Calculated properties

Q: What does r2SCAN meta-GGA give for Mo3Nb2 (C2/m)?
A: The mean atomic volume is 16.5 Å³ per atom.

Q: What does BLYP give for cubic perovskite FeBaO3 (spins alternating (110) planes)?
A: The mean atomic volume is 13.1 Å³ per atom.
Experimentally, FeBaO3 (R3m) has a volume of 13.08 Å³/atom (293 K, diffraction).

Q: What does MACE-MPA-0 (machine-learned potential) give for SnHgLa2O6 (P4/mmm)?
A: The mean atomic volume is 14.9 Å³ per atom.

Q: What does PBE+D3(BJ) give for Hf4Se7Te (Pm) (+3% biaxial strain in the (001) plane)?
A: The mean atomic volume is 26.0 Å³ per atom.

Q: What does DFT (PBE) give for Na3GdBr6 (R3) (-0.75% uniaxial strain along [0001])?
A: The mean atomic volume is 32.4 Å³ per atom.

Q: What does DFT (PBEsol) give for Ga2Mo (P63/mmc)?
A: The mean atomic volume is 16.4 Å³ per atom.

Q: What does r2SCAN meta-GGA give for TaVGe4 (Pmc21) (+1% uniaxial strain along [001])?
A: The mean atomic volume is 16.1 Å³ per atom.

Task: estimate the r2SCAN meta-GGA result for Si2GeSn (P3m1) (-2.25% uniaxial strain along [1-100]).
Answer: mean atomic volume 23.8 Å³ per atom

Task: estimate the PBE+D3(BJ) result for NaTl-type AlLi (+1% uniaxial strain along [001]).
Answer: mean atomic volume 15.2 Å³ per atom

Task: estimate the PET-MAD-S 1.6 (machine-learned potential) result for WV (I41/amd) (-3% biaxial strain in the (001) plane).
Answer: mean atomic volume 14.3 Å³ per atom

Q: What does SevenNet-l3i5 (machine-learned potential) give for GaScO3 (C2/m)?
A: The mean atomic volume is 11.4 Å³ per atom.

Task: estimate the PET-OMAD-S (machine-learned potential) result for In (Pm-3m).
Answer: mean atomic volume 27.4 Å³ per atom
Measurements on In (I4/mmm) find a volume of 26.02 Å³/atom (diffraction).